{"compound": "PtPdAu2", "space_group": "P2/m", "system": "under uniaxial strain of +0.75% in the [100] direction", "method": "LDA", "remark": "doubtful: the average over energy may be far from the value at the Fermi level itself, and can even change the other way", "average DOS within approximately ±0.4 eV of the Fermi level [states/eV per atom]": 0.630}
{"compound": "CdZn3O4", "space_group": "Pm", "system": "+1.5% biaxial strain in the (001) plane", "method": "HSE06", "theoretical lowest direct bandgap [eV]": 1.824, "expt.": "CdZn3O4 (alloy, P63mc): band gap = 2.46 eV (film, near-band-edge luminescence)"}
{"compound": "Y2ScAlO6", "space_group": "P4/mmm", "method": "PBEsol", "lowest ω_opt(Γ) (< 0 if imaginary) [cm^-1]": -249.5}
{"compound": "CO2", "space_group": "P6222", "method": "HSE06@PBE", "theoretical lowest direct bandgap [eV]": 8.624}